Calculated properties

When tetragonal SrNbNO2 [I4/mcm] is calculated with vdW-DF, the V/N is 13.7 Å^3/atom. We ran BEEF-vdW on tetragonal Pt5RuZn4 [P4/mmm] and found that its V/N is 15.1 Å^3/atom. We ran AM05 on tetragonal MoRu2Ni [P4/mmm] (uniaxial strain ε = +0.8% along [100]) and found that its V/N is 13.0 Å^3/atom. Experimentally, unstrained CoSn2 (I4/mcm) has a volume of 18.42 Å³/atom (diffraction). When CoSn2 [I4/mcm] (+2% uniaxial strain along [100]) is calculated with DFT-r2SCAN, the V/N is 18.3 Å^3/atom.